Calculated properties

Formula  Symmetry  System  Functional  V/N [A^3/atom]  experimental value
MgSiP2  Cm, #8  -  PBEsol  21  MgSiP2 (I-42d): volume = 20.65 Å³/atom (diffraction)
RaSnF6  R-3, #148  -  r2SCAN+SOC  15  -
stannite Cu2CdGeSe4  -  -  PBEsol  23  -
ScCu5  F-43m  -  HISS  14  -
Co2Zn2Ge  P-3m1, #164  under uniaxial strain of -2.4% in the [11-20] direction  HISS  13  -
Ga2Al2Te3S3  Cm, #8  -  LDA  23  -
Hg2PCl2  C2/m, #12  -  MS0  24  -
alpha-Li2O  -  under uniaxial strain of +0.8% in the [110] direction  PBEsol  8  unstrained Li2O (Fm-3m): volume = 8.18 Å³/atom (diffraction)
Zr4Si3Ge5  Cm, #8  -  r2SCAN+SOC  18  -
V2WC2  R3m, #160  -  HSE06  10  -
CsAg2F3  Immm, #71  -  PBEsol  19  -
GaB2N2P  I-4m2  -  PET-OMAD-S (machine-learned potential)  10  -